OFR2 run on TaSi₂ (C2/m, no. 12), -2% strain applied along the [001] axis finished: calculated bandgap = 0.00 eV; vs lab value: unstrained TaSi2 (P6422): band gap = 0 eV (a metal, no gap)
hybrid DFT (HSE06) run on monoclinic Cu₂SiS₃ (Cc, no. 9) finished: calculated bandgap = 2.52 eV; vs lab value: band gap = 2.56 eV (powder)
DFT (r2SCAN) run on rhombohedral perovskite BiAlO₃ finished: calculated bandgap = 3.38 eV
vdW-DF run on AgScInAl (Pmmm), on the lattice of MgScInAl finished: calculated bandgap = 0.00 eV
PBEsol+DMFT run on CuCo2Sn2 (Pmma), +0.8% biaxial strain in the (100) plane finished: calculated bandgap = 0.00 eV
AM05+U+SOC run on Na5CoSeO2 (P4/mmm) finished: calculated bandgap = 1.43 eV
rVV10 run on SrPbGe₂O₆ (Fm3̄m, no. 225), -0.75% strain applied along the [111] axis finished: calculated bandgap = 0.00 eV
hybrid DFT (HSE06) run on B1 NbC, (110) plane strained biaxially by +1.6%, remaining dimensions unchanged finished: calculated bandgap = 0.00 eV; vs lab value: unstrained NbC (Fm-3m): band gap = 0 eV (a metal, no gap)
HSE06+D3 run on InSeBr (P3m1, no. 156) finished: calculated bandgap = 2.63 eV
LC-ωPBE run on PbHgSe₂ (P3m1, no. 156) finished: calculated bandgap = 5.12 eV
rSCAN run on TaPd₇ (Fm3̄m, no. 225) finished: calculated bandgap = 0.00 eV
hybrid DFT (HSE06) run on Ba₂OTe (P4/nmm, no. 129), -2% isotropic strain within the (001) plane finished: calculated bandgap = 2.60 eV; vs lab value: unstrained Ba2OTe (P4/nmm): optical gap = 3.0 eV (approximate value)
LAK run on MgIn₂GeN₄ (Pmm2, no. 25) finished: calculated bandgap = 0.31 eV
PBEsol+D3 run on MgIn₂S₄ (I422, no. 97), under 4 GPa finished: calculated bandgap = 0.66 eV
r2SCANh run on Mo₃WTe₈ (Imm2, no. 44), (010) plane strained biaxially by +1.5%, remaining dimensions unchanged finished: calculated bandgap = 1.18 eV
hybrid DFT (HSE06) run on Nb₃Mo₂Cu (P4/mmm, no. 123) finished: calculated bandgap = 0.00 eV
DFT-PBEsol run on Rb₂PdSSe (C2/m, no. 12), C2/m atomic arrangement with 50% mixed pairs finished: calculated bandgap = 0.92 eV
hybrid DFT (HSE06) run on Sn₃Cd₄SeTe₆ (C2/m, no. 12), in the Sn₃Ge₄SeTe₆ lattice finished: calculated bandgap = 0.00 eV
DFT (LDA) run on Pu (Fddd, no. 70) finished: calculated bandgap = 0.00 eV; vs lab value: band gap = 0 eV (γ, orthorhombic, metallic, no gap)
HSE06+D3 run on SiCl4 (I-43m) finished: calculated bandgap = 7.23 eV
DFT (r2SCAN) run on In2Ga3As2Sb3 (R3m) finished: calculated bandgap = 0.00 eV
HSE03 run on BaAg₂PbSi (I4mm, no. 107) finished: calculated bandgap = 0.00 eV
r2SCAN+rVV10 run on Sn₂S₃ (R3̄m, no. 166) (remark: doubtful: it relaxed to a cell whose proportions differ from the given one's by over 8%) finished: calculated bandgap = 0.86 eV; vs lab value: Sn2S3 (Pnma): band gap = 1.14 eV (powder, optical measurement)
DD-r2SCANH run on NbOI₂ (C2/m, no. 12) finished: calculated bandgap = 1.70 eV; vs lab value: NbOI2 (C2): optical gap = 1.74 eV (nanostructure, 100 nm, optical absorption)
hybrid DFT (HSE06) run on BaMgSi (P6₃/mmc, no. 194) finished: calculated bandgap = 0.00 eV
PBEsol+DMFT run on RbMnBi (P4/nmm, no. 129) (remark: doubtful: differences from other cells or methods may come from unequal k-meshes, smearings or other settings) finished: calculated bandgap = 0.00 eV
r2SCAN+rVV10 run on Sr₂AuAl (R3m, no. 160), in the Sr₂RhAl lattice finished: calculated bandgap = 0.00 eV
DFT-PBEsol run on Sc₆SnGeTe₄ (C2/m, no. 12) finished: calculated bandgap = 0.00 eV
r2SCAN+D4 run on CTe₂ (Cmce, no. 64) finished: calculated bandgap = 0.71 eV
optB86b-vdW run on CdSn4Se5 (I4/m) finished: calculated bandgap = 0.00 eV
hybrid DFT (HSE06) run on BaNi₂Ga₅ (Immm, no. 71) finished: calculated bandgap = 0.00 eV
CAM-B3LYP run on B₆As₅Sb (Pm, no. 6) finished: calculated bandgap = 4.47 eV